{"formula": "Ir2GeSi", "sg": "P21/m", "xc": "MACE-MPA-0 (machine-learned potential)", "lowest optical phonon at the zone centre (negative if imaginary) [cm⁻¹]": 72.35}
{"formula": "wurtzite indium mononitride", "sg": "P6_3mc, No. 186", "case": "biaxially strained by +1.5% in the (10-10) plane, cell otherwise fixed", "xc": "GFN1-xTB (tight binding)", "energy relative to the unstrained cell [meV/atom]": 4.181, "mean in-plane stress, positive in tension [GPa]": 2.478}
{"formula": "barium hafnium sulfide", "sg": "P3m1, No. 156", "xc": "PW91", "remark": "doubtful: it includes the strain energy of another functional's geometry", "energy of formation [eV/atom]": -1.60}
{"formula": "half-Heusler MgCuSb", "sg": "F-43m", "case": "+1.5% biaxial strain in the (001) plane, other dimensions held", "xc": "PET-MAD-S 1.6 (machine-learned potential)", "lowest optical phonon at the zone centre (negative if imaginary) [cm⁻¹]": 152.7}
{"formula": "Ta5NbRu6", "sg": "C2/m, No. 12", "xc": "r2SCAN", "shortest distance from Ru to its first shell of neighbours [Å]": 2.656, "longest distance from Ru to its first shell of neighbours [Å]": 3.221}
{"formula": "HfZr5N6", "sg": "P-6m2, No. 187", "case": "under biaxial strain of +3.6% in the (10-10) plane", "xc": "PBEsol", "volume [Å³/atom]": 12.3}
{"formula": "LiNbO3", "sg": "Pm-3m", "xc": "PBE0", "calculated band gap [eV]": 3.77, "observed": "LiNbO3 (ferroelectric, R3c): optical gap = 3.78 eV (direct, optical absorption)"}
{"formula": "Sr2HfPbO6", "sg": "I4/m, No. 87", "xc": "HSE06@PBE", "calculated smallest direct gap [eV]": 3.784}
{"formula": "Fe2PtPd", "sg": "Pmmm", "xc": "PBEsol", "density of states within about 0.2 eV of the Fermi level [states/eV per atom]": 0.685, "spin polarisation near the Fermi level [%]": -48.69, "largest spin moment on one atom [μB]": 2.991}
{"formula": "LaPdIn", "sg": "P-62m", "xc": "MACE-MPA-0 (machine-learned potential)", "volume [Å³/atom]": 24.6}
{"formula": "MgCd2S2Se", "sg": "P3m1, No. 156", "xc": "GW (G0W0 from PBE)", "calculated band gap [eV]": 1.95}
{"formula": "AuSi2N3", "sg": "Cmc21", "case": "+1.2% biaxial strain in the (100) plane", "xc": "r2SCAN", "mean electron mass [m_e]": 1.18}
{"formula": "Ta2WCN2", "sg": "P-6m2", "xc": "PBEsol", "lattice constant a [Å]": 2.928, "lattice constant c [Å]": 8.602, "density [g/cm³]": 15.23, "mean distance to the nearest neighbour [Å]": 2.186}
{"formula": "t-zirconium oxide", "case": "7.5 GPa", "xc": "PBEsol", "remark": "without LO-TO splitting", "top optical phonon [cm-1]": 676, "observed": "ZrO2 (tetragonal, P42/nmc) at ambient pressure: highest zone-centre phonon = 648 cm⁻¹ (powder, Raman spectroscopy)"}
{"formula": "GeSi3C3Sn", "sg": "Pm, No. 6", "xc": "PBE", "volume [Å³/atom]": 14.3}
{"formula": "SiSn", "sg": "Cm, No. 8", "xc": "GFN1-xTB (tight binding)", "volume [Å³/atom]": 26.8}
{"formula": "MgCd4S5", "sg": "I-4, No. 82", "xc": "PBEsol", "calculated band gap [eV]": 1.44}
{"formula": "ZrAg", "sg": "P4/nmm, No. 129", "case": "at the lattice parameters of TiAg", "xc": "LDA", "calculated band gap [eV]": 0.00}
{"formula": "BaCuF4", "sg": "Cmc2_1, No. 36", "case": "under biaxial strain of +3% in the (001) plane", "xc": "PBE+D3(BJ)", "net moment [μB/atom]": 0.17}
{"formula": "fluorite-type SnO2", "sg": "Fm-3m", "xc": "PBEsol+SOC", "remark": "doubtful: the gap is so narrow that the bands may be crossed or inverted", "calculated smallest direct gap [eV]": 1.502, "observed": "SnO2 (P42/mnm): band gap = 3.6 eV (300 K, optical)"}
{"formula": "HfTiS4", "case": "2D form, in-plane strain: +2%, biaxial", "xc": "revTPSS", "ionization energy [eV]": 6.34}
{"formula": "GeSi3O8", "sg": "C2/m, No. 12", "case": "biaxially strained by +2.25% in the (010) plane, cell otherwise fixed", "xc": "PET-MAD-S 1.6 (machine-learned potential)", "energy relative to the unstrained cell [meV/atom]": 13.63, "mean in-plane stress, positive in tension [GPa]": 10.98}
{"formula": "PtCuGa6", "sg": "P-6m2", "xc": "PET-OMat-S (machine-learned potential)", "lowest optical phonon at the zone centre (negative if imaginary) [cm⁻¹]": -48.07}
{"formula": "WGe3O8", "sg": "C2", "xc": "PBEsol", "remark": "doubtful", "hole mass (harmonic mean over directions) [m_e]": 7.447}
{"formula": "SnSiO4", "sg": "F222, No. 22", "case": "under biaxial strain of -3% in the (001) plane", "xc": "PBE", "volume [Å³/atom]": 17.4}
{"formula": "Mg5Cd2O7", "sg": "C2/m", "xc": "r2SCAN", "volume [Å³/atom]": 10.5}
{"formula": "GeSi9", "sg": "Cm, No. 8", "xc": "PET-OMat-S (machine-learned potential)", "volume [Å³/atom]": 20.7}
{"formula": "YLuAl2O6", "sg": "P-3m1, No. 164", "xc": "HSE06@PBE", "calculated band gap [eV]": 5.35}
{"formula": "NbZr2O6", "sg": "I4/mmm", "case": "+2.4% biaxial strain in the (110) plane", "xc": "PET-OMat-S (machine-learned potential)", "energy relative to the unstrained cell [meV/atom]": 20.43, "mean in-plane stress, positive in tension [GPa]": 12.41}
{"formula": "L12-ordered Fe3Au", "xc": "MACE-MPA-0 (machine-learned potential)", "energy of formation [eV/atom]": 0.14}
{"formula": "lunar caustic", "sg": "R3m, No. 160", "xc": "r2SCAN", "volume [Å³/atom]": 12.1, "observed": "AgNO3 (Pbca): volume = 12.97 Å³/atom (diffraction)"}
{"formula": "ScTaB2", "sg": "Pmn2_1, No. 31", "case": "uniaxial [010] strain of +1.5%", "xc": "PBEsol", "lattice constant a [Å]": 3.128, "lattice constant b [Å]": 6.527, "lattice constant c [Å]": 4.687, "density [g/cm³]": 8.590, "mean distance to the nearest neighbour [Å]": 2.143, "shortest distance from Ta to its first shell of neighbours [Å]": 2.391}